Calculations on WGeSi(100) [I4mm, #107] (9.8 Å thick layer) with LDA (remark: doubtful: it includes the strain energy of another functional's geometry) yield a surface energy of 2.7 J/m².
With optB88-vdW, we obtain for anatase TiO2(100) (3.8 Å thick layer) a surface energy of 0.7 J/m². Measurements on TiO2 (anatase, I41/amd) find a mean surface energy of 0.74 J/m² (anhydrous surface).
Calculations on a substitutional carbon impurity at the nitrogen site (CN) in WC-type NbN [P-6m2, #187] (-0.5% biaxial strain in the (0001) plane, 1/27 doping) with r²SCAN yield a DOS within ~0.4 eV of EF of 0.142 states/eV per atom.
Calculations on a neutral Co vacancy (next to 2 Co, 2 Pt and 6 Si) in Co2PtPdSi4 [Pm] (32-atom cell) with GGA-PBEsol yield a mean outward relaxation of the nearest neighbours around the defect of -0.030 Å and a maximum displacement of a host atom from its unrelaxed position of 0.183 Å.
Calculations on AlGaPSb(11-20) [P3m1, #156] (6.2 Å thick layer) with GGA-PBE yield a calculated minimum direct energy gap of 0.838 eV.
Calculations on body-centered cubic Nb with GGA-PBE yield an atomic volume of 18 Å³ per atom. As measured, Nb (Im-3m) has a volume of 18.07 Å³/atom (diffraction).
With GGA-PBE, we obtain for CoAsP(100) [P21, #4] (5.2 Å thick layer) a mean nearest-neighbor separation of 2.211 Å, a film thickness (nucleus to nucleus) of 3.457 Å and a closest atom–atom distance of 2.178 Å.
With PBE+D3(BJ), we obtain for a two-dimensional (2D) nanosheet of GaIn2Se3 [Cm, #8] (1-layer) an electron affinity χ of 4.2 eV.
With MACE-MPA-0+D3(BJ) (machine-learned potential), we obtain for a sheet of MoSeTe [R3m] (2 layers) a cleaving energy of 0.6 J/m².
Calculations on the (11-20) surface of YNaOS [P3m1] (4.2 Å film) with HSE06@PBE yield a calculated minimum direct energy gap of 3.960 eV.
With GGA-PBEsol, we obtain for a (100) film of TiNiSi2 (about 8 Å thick (on the ordered crystal's own axes), with Hf for the outermost Ti) a DOS within ~0.2 eV of EF of 0.376 states/eV per atom.
Calculations on a substitutional germanium impurity at the antimony site (GeSb) in cuprostibite (Cu2Sb) (1 out of 8) with r²SCAN yield a unit-cell parameter a of 3.969 Å, a lattice parameter c of 6.035 Å, an average distance from the impurity site to the 9 nearest atoms of 2.652 Å and a relative change in volume per atom of -1.896 %.
Calculations on a neutral bismuth vacancy (VBi) (site 2 of 2) in FeBi2ScO6 [R3, #146] (supercell size: 30 atoms) with LDA yield a net μ_spin per cell of 12 μ_B and a largest single-site spin moment (m_max) of 4.012 μ_B.
Calculations on a substitutional thallium impurity at the lead site (TlPb) in a sheet of PbI2 (1 out of 12) with PET-OMat-S (machine-learned potential) yield an energy of substitution of 0.5 eV.
Calculations on Sn2Rb2O3 [R-3m, #166] with GGA-PBEsol (remark: doubtful) yield an εs of 10.
With r²SCAN+D3(BJ), we obtain for α-MgH2(100) (9.0 Å thick layer) (remark: doubtful: it includes the strain energy of another functional's geometry) a surface energy of 0.8 J/m².